{"compound": "CaTl2O2", "space_group": "R-3m", "method": "r2SCAN+rVV10", "volume [Å³/atom]": 19.0}
{"compound": "NaZr2BiTe2", "space_group": "#166", "method": "HSE06", "volume [Å³/atom]": 27.8}
{"compound": "CaAuZn2Sn", "space_group": "#107", "method": "PBEsol", "volume [Å³/atom]": 20.9}
{"compound": "aluminium (Al)", "space_group": "#223", "method": "PET-OMat-S (machine-learned potential)", "volume [Å³/atom]": 16.8, "experiment": "Al (Fm-3m): volume = 16.41 Å³/atom (diffraction)"}
{"compound": "LaGaAsF", "space_group": "P4/nmm", "method": "PBEsol", "volume [Å³/atom]": 19.9}
{"compound": "TiMoCu", "space_group": "#129", "system": "-1.5% biaxial strain parallel to (100)", "method": "r²SCAN", "volume [Å³/atom]": 14.2}
{"compound": "Ta4Ti3", "space_group": "P6/mmm", "method": "LDA", "remark": "doubtful: it relaxed to a cell whose proportions differ from the given one's by over 8%", "volume [Å³/atom]": 16.4}
{"compound": "Ca2PdNiZn", "space_group": "Imm2", "system": "-1.5% biaxial strain in the (001) plane", "method": "r2SCAN+rVV10", "volume [Å³/atom]": 19.5}
{"compound": "SrRhGa", "space_group": "#129", "system": "+1.5% biaxial strain parallel to (001)", "method": "HISS", "volume [Å³/atom]": 24.6}
{"compound": "PtCu5", "space_group": "#123", "method": "EAM (force field)", "remark": "doubtful: it relaxed to a cell whose proportions differ from the given one's by over 8%", "volume [Å³/atom]": 12.1}
{"compound": "germanium(II) chloride (GeCl2)", "space_group": "#62", "method": "PET-MAD-S 1.6+D3(BJ) (machine-learned potential)", "volume [Å³/atom]": 29.6}
{"compound": "PdP2O6", "space_group": "#53", "system": "under uniaxial strain of +3% in the [100] direction", "method": "HSE06", "volume [Å³/atom]": 14.2, "experiment": "unstrained PdP2O6 (Pmna): volume = 13.41 Å³/atom (diffraction)"}